First-principles data

Q: What does rev-vdW-DF2 give for HfS2 [P-3m1, trigonal] (in the unit cell of HfSe2)?
A: The C33 is 3.55 GPa, the C44 is 4.33 GPa and the Poisson's ratio ν_H in the Hill approximation is 0.099.

Q: What does DFT (PBEsol) give for Sr3Ga3Si2TaO14 [P321]?
A: The C33 is 193.9 GPa, the C44 is 50.76 GPa, the Poisson's ratio ν_H in the Hill approximation is 0.299, the longitudinal sound speed in the polycrystalline material is 5.633 km/s, the v_t (polycrystal) is 3.018 km/s and the Debye temperature (elastic) is 425.8 K.

Task: estimate the DFT (PBEsol) result for rutile-type MgF2 (in the unit cell of CoF2).
Answer: C33 169.9 GPa, C44 51.38 GPa, Poisson's ratio ν_H in the Hill approximation 0.262, longitudinal sound speed in the polycrystalline material 7.033 km/s, v_t (polycrystal) 3.994 km/s and Debye temperature (elastic) 588.5 K
In experiments on unstrained MgF2 (P42/mnm), the C33 is 201 GPa (single crystal) and the C44 is 55.2 GPa (single crystal, 298 K, ultrasonic pulse). In experiments on unstrained MgF2 (rutile, P42/mnm), the longitudinal speed of sound is 7.4 km/s (polycrystal) and the transverse speed of sound is 4.14 km/s (polycrystal). In experiments on unstrained MgF2 (tetragonal, P42/mnm), the Poisson's ratio is 0.271 and the Debye temperature is 535 K (single crystal).

Q: What does r2SCAN meta-GGA give for SnSi5 [P3m1]?
A: The C33 is 181.7 GPa, the C44 is 51.14 GPa, the Poisson's ratio ν_H in the Hill approximation is 0.220, the estimated Vickers hardness (empirical correlation) is 8.619 GPa, the longitudinal sound speed in the polycrystalline material is 7.032 km/s and the v_t (polycrystal) is 4.214 km/s.

Q: What does DFT-LDA give for AlBN2 [R3m, rhombohedral]?
A: The C33 is 701.4 GPa, the C44 is 124.7 GPa, the Poisson's ratio ν_H in the Hill approximation is 0.264, the estimated Vickers hardness (empirical correlation) is 22.39 GPa, the longitudinal sound speed in the polycrystalline material is 11.66 km/s and the v_t (polycrystal) is 6.609 km/s.

Task: estimate the DFT (PBEsol) result for SrBaF4 [P4/mmm, tetragonal].
Answer: C33 113.0 GPa, C44 27.97 GPa, Poisson's ratio ν_H in the Hill approximation 0.308, longitudinal sound speed in the polycrystalline material 4.753 km/s, v_t (polycrystal) 2.504 km/s and Debye temperature (elastic) 319.3 K

Q: What does r2SCAN meta-GGA give for alpha-AlF3?
A: The C33 is 193.5 GPa, the C44 is 89.16 GPa, the Poisson's ratio ν_H in the Hill approximation is 0.004, the longitudinal sound speed in the polycrystalline material is 6.592 km/s, the v_t (polycrystal) is 4.653 km/s and the Debye temperature (elastic) is 681.9 K.

Task: estimate the GFN1-xTB (tight binding) result for TiWSSe3 [P3m1, trigonal].
Answer: C33 84.85 GPa and C44 1.06 GPa

Q: What does r2SCAN meta-GGA give for SnBaO2 [P4mm, tetragonal]?
A: The C33 is 35.00 GPa and the C44 is 38.64 GPa.

Task: estimate the AM05 result for WC-type TaN.
Answer: C33 868.0 GPa and C44 255.5 GPa

Task: estimate the DFT (PBE) result for AlInSb2 [R3m, rhombohedral] (in the unit cell of InGaSb2).
Answer: C33 82.39 GPa, C44 20.96 GPa, Poisson's ratio ν_H in the Hill approximation 0.261, longitudinal sound speed in the polycrystalline material 3.894 km/s, v_t (polycrystal) 2.213 km/s and Debye temperature (elastic) 227.8 K

Q: What does DFT (PBEsol) give for α-Si3N4?
A: The C33 is 440.9 GPa and the C44 is 122.7 GPa.

Q: What does DFT (PBEsol) give for Ca4P2O [I4/mmm, tetragonal]?
A: The C33 is 129.7 GPa, the C44 is 41.15 GPa, the Poisson's ratio ν_H in the Hill approximation is 0.214, the longitudinal sound speed in the polycrystalline material is 6.936 km/s, the v_t (polycrystal) is 4.182 km/s and the Debye temperature (elastic) is 498.3 K.

Q: What does DFT (PBE) give for L10 NiCu [P4/mmm]?
A: The C33 is 213.9 GPa, the C44 is 97.58 GPa, the polarization-averaged intraband plasma energy is 5.668 eV, the free-carrier plasma energy in the ab plane is 5.919 eV, the intraband plasma energy for polarisation parallel to the c axis is 5.129 eV and the bulk resistivity × MFP, directional mean is 6.812 10⁻¹⁶ Ω m².

Task: estimate the DFT (PBE) result for PdCs2C2 [P-3m1, trigonal].
Answer: C33 191.4 GPa, C44 4.07 GPa and Poisson's ratio ν_H in the Hill approximation 0.320

Q: What does DFT (PBE) give for HfTi4N5 [R-3m]?
A: The C33 is 473.9 GPa, the C44 is 197.0 GPa, the Poisson's ratio ν_H in the Hill approximation is 0.228, the longitudinal sound speed in the polycrystalline material is 8.323 km/s, the v_t (polycrystal) is 4.941 km/s and the Debye temperature (elastic) is 755.1 K.

Task: estimate the r2SCAN meta-GGA result for WMoO6 [P4/mmm, tetragonal].
Answer: C33 631.0 GPa, C44 71.81 GPa, Poisson's ratio ν_H in the Hill approximation 0.273, longitudinal sound speed in the polycrystalline material 8.542 km/s, v_t (polycrystal) 4.776 km/s and Debye temperature (elastic) 662.4 K

Task: estimate the DFT (PBEsol) result for MnPbSr2O6 [P-3m1, trigonal] (remark: not the ground state).
Answer: C33 211.9 GPa, C44 12.86 GPa, maximum spin magnetic moment on a single atom 2.370 Bohr magnetons, Poisson's ratio ν_H in the Hill approximation 0.295, longitudinal sound speed in the polycrystalline material 4.128 km/s and v_t (polycrystal) 2.224 km/s

Q: What does DFT (PBE) give for CdS [P63mc] (on the lattice of CdSe)?
A: The C33 is 55.75 GPa, the C44 is 16.14 GPa, the Poisson's ratio ν_H in the Hill approximation is 0.230, the longitudinal sound speed in the polycrystalline material is 3.579 km/s, the v_t (polycrystal) is 2.119 km/s and the Debye temperature (elastic) is 224.7 K.
Measurements on unstrained CdS (P63mc) find a Poisson's ratio of 0.364 (isotropic average of measured elastic constants) and a transverse speed of sound of 1.79 km/s. Measurements on unstrained CdS (hexagonal, P63mc) find a Debye temperature of 215 K. Measurements on unstrained CdS (hexagonal, point group 6mm, P63mc) find a longitudinal speed of sound of 4500 m/s (single crystal, extensional mode). Measurements on unstrained CdS (wurtzite, P63mc) find a C33 of 91.8 GPa and a C44 of 15.04 GPa.

Q: What does r2SCAN meta-GGA give for ScIn2GaO6 [P-6m2]?
A: The C33 is 277.2 GPa, the C44 is 82.33 GPa, the Poisson's ratio ν_H in the Hill approximation is 0.327, the longitudinal sound speed in the polycrystalline material is 6.801 km/s, the v_t (polycrystal) is 3.452 km/s and the Debye temperature (elastic) is 501.0 K.

Q: What does DFT (PBEsol) give for CdMnSe2 [R3m] (remark: not the ground state)?
A: The C33 is 75.41 GPa, the C44 is 10.57 GPa, the Poisson's ratio ν_H in the Hill approximation is 0.396, the longitudinal sound speed in the polycrystalline material is 3.757 km/s, the v_t (polycrystal) is 1.557 km/s and the Debye temperature (elastic) is 175.8 K.

Task: estimate the DFT-LDA result for GaAl3H12 [R-3m, rhombohedral].
Answer: C33 88.19 GPa, C44 29.74 GPa, Poisson's ratio ν_H in the Hill approximation 0.143, longitudinal sound speed in the polycrystalline material 7.215 km/s, v_t (polycrystal) 4.655 km/s and Debye temperature (elastic) 679.3 K

Task: estimate the DFT (PBEsol) result for Al2GaSb3 [I-4m2, tetragonal] (remark: doubtful).
Answer: C33 80.34 GPa

Q: What does GFN1-xTB (tight binding) give for TaMo3S8 [P-6m2, hexagonal] (remark: doubtful: it relaxed to a cell whose proportions differ from the given one's by over 8%)?
A: The C33 is 86.72 GPa, the C44 is 6.44 GPa and the Poisson's ratio ν_H in the Hill approximation is 0.314.